Simulation summary

PBEsol predicts that Co4CuTa (F-43m) (+4.5% equibiaxial strain in (001), other strain components zero) has a near-Fermi-level density of states (DOS, window half-width ≈ 0.2 eV) of 1.443 states/eV per atom, a spin polarization P close to the Fermi level of -56.39 %, a maximum local spin moment of 0.986 μ_B, a MAE (positive for easy axis) of 0.015 meV per atom, a uniaxial magnetocrystalline anisotropy constant Ku (positive for easy axis) of 0.198 MJ/m³ and a local orbital moment on the most magnetic species of 0.076 μ_B.
PBEsol predicts that TiO2 (titania) (Fd-3m) has a G_VRH of 17.12 GPa, a Hill-averaged Young's modulus of 48.47 GPa, a Poisson's ratio νH in the Hill approximation of 0.415, a longitudinal acoustic velocity (polycrystalline average) of 8.049 km/s and a S-wave velocity of the polycrystalline material of 3.062 km/s. In experiments on TiO2 (P42/mnm), the longitudinal speed of sound is 9.26 km/s (Voigt-Reuss-Hill average of measured elastic constants). In experiments on TiO2 (phase not stated), the shear modulus is 113.54 GPa (single crystal, 298 K) and the Poisson's ratio is 0.28 (polycrystal, 298 K). In experiments on TiO2 (rutile, P42/mnm), the Young's modulus is 283 GPa (ceramic) and the transverse speed of sound is 5.04 km/s.
PBEsol gives ReV (Pm-3m) a ΔHf of -0.4 eV atom⁻¹.
BEEF-vdW predicts that Ge2RuTa2 (P4/mbm) has a near-Fermi-level density of states (DOS, window half-width ≈ 0.2 eV) of 0.339 states/eV per atom.
r²SCAN predicts that In2NP (R3m) (under 8 GPa pressure) has a near-Fermi-level density of states (DOS, window half-width ≈ 0.2 eV) of 0.093 states/eV per atom.
PET-MAD-S 1.6 (machine-learned potential) gives GeK2Rb2SiZn2 (Cm) a volume of 33 A^3/atom.
HSE06 gives AgCuSnTe3 (P21/m) (uniaxially strained by +0.8% along [100]) a near-Fermi-level density of states (DOS, window half-width ≈ 0.4 eV) of 0.368 states/eV per atom.
GFN1-xTB (tight binding) predicts that AlAsInP (P3m1) (uniaxially strained by -1.5% along [1-100]) has a strain-induced change in total energy of 0.058 meV per atom and a longitudinal stress in uniaxial tension (+) or compression (−) of -0.128 GPa.